- barium osmium rhodium oxide Ba₂OsRhO₆ (R-3, #148): hybrid DFT (HSE06) (remark: doubtful) calculated E_gap 1.0 eV
- intermetallic AuCu₂ (P6₃/mmc, #194): DFT-PBEsol electronic density of states near the Fermi level (within about 0.4 eV) 0.322 states/eV per atom
- barium gallium silicide Ba₂Ga₃Si (Fmmm, #69), neutral gallium vacancy (site 1 of 2), supercell size: 24 atoms, reference: pure elements: DFT (LDA) (remark: doubtful: it includes the strain energy of another functional's geometry) formation enthalpy 1.9 eV
- Rb2CuTaS4 (Fddd), (100) surface, 4.1 Å film: DFT (r2SCAN) workfunction 3.5 eV
- cesium magnesium bromide Cs₂MgBr₄ (I4/mmm, #139), (100) face, d_slab = 8.0 Å: SCAN+rVV10 EA 1.7 eV
- scandium bismuth oxide ScBiO₄ (Cmmm, #65), hafnium dopant on a scandium site, 1 in every 4 substituted: r2SCAN+rVV10 ΔE_sub -1.2 eV
- scheelite calcium tungsten oxide, magnesium dopant on a tungsten site, 1 in every 8 substituted: hybrid DFT (HSE06) ΔE_sub 8.8 eV
- ZrAu (P4/nmm), (001) surface, 12.6 Å film: DFT-PBEsol workfunction 4.0 eV
- AuBa₂FO₂ (R-3m, #166): GW (G0W0@r2SCAN) calculated E_gap 3.8 eV
- manganese metal (Mn) (Pm-3n, #223), (111) face, d_slab = 4.1 Å: DFT-PBEsol (remark: doubtful) net magnetization 1.5 μB per atom
- yttrium gallium selenide YGaSe₂ (R-3m, #166), (11-20) face, d_slab = 10.1 Å: DFT-PBEsol EA 3.5 eV
- ordered Al₀.₆In₀.₄P₀.₄Sb₀.₆ (Imm2, #44): rSCAN (remark: doubtful: it includes the strain energy of another functional's geometry) mixing enthalpy with respect to Imm2 In₅P₂Sb₃ and Imm2 Al₅P₂Sb₃ -5.264 meV per atom
- Sc6IrCo5 (Cmmm), (010) surface, 13.1 Å film: DFT-PBEsol net magnetization 0.0 μB per atom
- intermetallic HfTi₃MoIr₃ (C2/c, #15): MACE-MPA-0 (machine-learned potential) isotropic aggregate V_S 2.325 km/s, elastic Debye temperature θ_D 310.4 K
- Zr2CuS4 (I41/amd), Au substituting for Cu, 1 in 4: rSCAN electronic density of states near the Fermi level (within about 0.4 eV) 0.377 states/eV per atom
- Nb10Si6C (P-31m), neutral Si-on-Nb antisite (site 1 of 3), 34-atom cell: DFT (r2SCAN) electronic density of states near the Fermi level (within about 0.4 eV) 0.433 states/eV per atom
- intermetallic BaAuSn (P6₃/mmc, #194): DFT-PBEsol E_f -0.7 eV per atom
- Sc2AlSi2 (C2/m), Ga substituting for Si, 1 in 12: PET-MAD-S 1.6 (machine-learned potential) ΔE_sub 0.3 eV
- Mg2Si (P-62m), (10-10) surface, 18.2 Å film: DFT (r2SCAN) avg. NN distance r_NN 2.698 Å, slab thickness d between the centres of the outermost atoms 16.63 Å, separation of the closest pair of atoms 2.571 Å
- titanium monoaluminide (TiAl) (Pmma, #51), (010) face, d_slab = 13.5 Å: mBEEF electronic density of states near the Fermi level (within about 0.2 eV) 0.973 states/eV per atom
- ordered Zr₀.₆Ti₀.₄S₂ (P-1, #2), nitrogen dopant on a sulfur site (site 3 of 5), 1 in every 20 substituted: rVV10 ΔE_sub 1.4 eV
- tungsten diboride (WB₂) (C2/m, #12): DFT-PBEsol mean atomic volume 9 A^3/atom [measured: WB2 (P6/mmm): volume = 8.03 Å³/atom (diffraction)]
- RaCoTeO6 (P312), neutral Cu interstitial, 27-atom cell, from the pure elements: DFT (r2SCAN) formation enthalpy 0.9 eV
- P2-sodium cobalt oxide (P6₃/mmc, #194): DSH calculated E_gap 6.5 eV